LaAu2 (Imma): calculated and measured properties

### Melting point
| source | value | notes |
|---|---|---|
| DFT-PBEsol | 1268 K | calculated |
| experiment | 1487 K | - |